Calculated properties

We ran RPA on cubic Mg2Si (using the r²SCAN-relaxed structure) and found that its enthalpy of formation is -0.2 eV atom⁻¹. In the lab, it shows a formation enthalpy of -67 kJ/mol.
We ran vdW-DF2 on Re2Al [I4/mmm] and found that its lattice parameter a is 3.055 Å and its lattice constant c is 9.812 Å. Experiment gives it a = 2.98, c = 9.58 Å (powder).
When Zn2MoO4(TeO3) [P21] is calculated with BLYP, the cell volume per atom is 16 Å^3/atom. As measured, it has a volume of 14.14 Å³/atom (293 K, diffraction).
When Al2SiO4(OH)2 [Pnma] is calculated with HSEsol, the cell volume per atom is 8 Å^3/atom.
We ran rev-vdW-DF2 on honeycomb Li2IrO3 (remark: without LO-TO splitting) and found that its top zone-centre optical mode is 593 1/cm. Experiment gives it a highest zone-centre phonon of 640 cm⁻¹ (powder, micro-Raman).
When Ca12Al14O33 [I-4] is calculated with PBE0, the enthalpy of formation is -3.2 eV atom⁻¹. Experimentally, Ca12Al14O33 (mayenite, I-43d) has a formation enthalpy of -19431 kJ/mol, or -3.4133 eV/atom (298 K).
We ran PBE+D3 on InPS4 [I-4] and found that its lattice parameter a is 5.595 Å and its lattice constant c is 9.085 Å. Experimentally, it has a = 5.6 Å (tetragonal).
When Tl3VS4 [I-43m] (on the r2SCAN+rVV10 structure) is calculated with r²SCAN+rVV10 with independent particles and HSE06's gap, where absorption reaches 1 per μm, the theoretical Eg (optical) is 2.73 eV. When Tl3VS4 (I-43m) is measured, the band gap is 1.76 eV (cubic, photoconductivity).
When SiI4 [Pa-3] (structure from r2SCAN with the rVV10 vdW correction) is calculated with diffusion Monte Carlo, the binding energy per atom relative to free atoms is 2.47 eV atom⁻¹. As measured, it has a cohesive energy of 2.18 eV per atom (heats of formation).
When SrB6 [Pm-3m] is calculated with vdW-DF2, the enthalpy of formation is -0.5 eV atom⁻¹. As measured, SrB6 (Pm-3m) has a formation enthalpy of -50.4 kcal/mol (298 K).
We ran RPBE on LiYbW2O8 [P2/c] and found that its total magnetic moment per atom is 0.1 Bohr magnetons per atom.
When Ca2MgSi2O7 [P-421m] is calculated with optB88-vdW, the c33 is 160 GPa, the c44 is 28.2 GPa and the c66 is 60.3 GPa. Experiment gives it a C33 of 151 GPa (295 K, piezoelectric resonance), a C44 of 30 GPa (295 K, piezoelectric resonance) and a C66 of 54 GPa (295 K, piezoelectric resonance).
We ran PBE on rock-salt RbI [Fm-3m] and found that its νTO(Γ) is 64.8 1/cm. Experiment gives it a zone-centre TO phonon of 74.3 cm⁻¹ (single crystal, 298 K).
We ran revPBE on scacchite (MnCl2) [R-3m] and found that its theoretical band gap is 2.5 eV.
We ran HSE06+D3 on orthorhombic SrPbO3 [Pnma] and found that its theoretical smallest direct band-gap energy Eg,dir is 1.56 eV. Experimentally, it has a band gap of 1.76 eV (optical).
We ran rVV10 on L21 Cu2MnIn and found that its lattice parameter a is 6.223 Å. Experimentally, it has a = 6.206 Å (L21, 298 K).